2H-zinc monosulfide, uniaxial strain ε = -1.6% along [11-20] | PET-OMAD-S (machine-learned potential) | V/N: 19.1 Å^3/atom; vs lab value: unstrained ZnS (P63mc): volume 19.81 Å³/atom (diffraction)
CdO4Sn3 (#38), ε_biax = +2% in the (001) plane | r²SCAN+D3(BJ) | V/N: 17.3 Å^3/atom
AlGa2N4Sc (#25), uniaxial strain ε = +1% along [100] | SevenNet-l3i5 (machine-learned potential) | V/N: 12.3 Å^3/atom
Cd4PbTe5 (#44) | r²SCAN | V/N: 37.5 Å^3/atom
CdS3SeZn3 (#38) | PBEsol | V/N: 21.3 Å^3/atom
AuMo (#11) | PBEsol | V/N: 16.5 Å^3/atom
Cd6PdPtSr2 (#38) | r²SCAN | V/N: 24.7 Å^3/atom
CGe6Si (#156) | PBEsol | V/N: 19.7 Å^3/atom
CoNiPt2Si2 (#160), ε_biax = +1.5% in the (0001) plane | HSE06 | V/N: 13.5 Å^3/atom
CrO8Sn2Ti (#71) | PET-OMat-S (machine-learned potential) | V/N: 11.5 Å^3/atom
Ti2N (dititanium nitride) (#63) | LDA | V/N: 11.6 Å^3/atom; vs lab value: Ti2N (I41/amd): volume 12.58 Å³/atom (diffraction)
GeHfTa (#46) | r²SCAN-L | V/N: 17.9 Å^3/atom
Al2AsSb (#25) | r²SCAN | V/N: 26.0 Å^3/atom
Se2TaTe2W (#156), ε_biax = +1% in the (0001) plane | r²SCAN+rVV10 | V/N: 24.3 Å^3/atom
Hf3N (#182) | r²SCAN | V/N: 17.4 Å^3/atom
Al2Ti5 (#12), at p = 3 GPa | PET-OMAD-S (machine-learned potential) | V/N: 15.8 Å^3/atom
Cs2Ge2S4SeTe (#1) | r²SCAN | V/N: 35.7 Å^3/atom
As4Ga5Sb (#119) | r²SCAN | V/N: 23.9 Å^3/atom
Ag2In2S3Se (#5), ε_biax = +0.5% in the (001) plane | HSE12 | V/N: 25.6 Å^3/atom
CdO6Sn2Sr (#146) | MACE-MPA-0 (machine-learned potential) | V/N: 13.3 Å^3/atom
SrInO6I (P312) | r²SCAN+D3(BJ)-ATM | V/N: 14.7 Å^3/atom
Co2Cr (#71) | HSE06 (remark: doubtful: the cell isn't fully relaxed) | V/N: 12.8 Å^3/atom
Cs2H2SSe (#6) | PBEsol | V/N: 31.0 Å^3/atom
GeYZn2 (#123), ε_biax = +1.6% in the (001) plane | AM05 | V/N: 18.5 Å^3/atom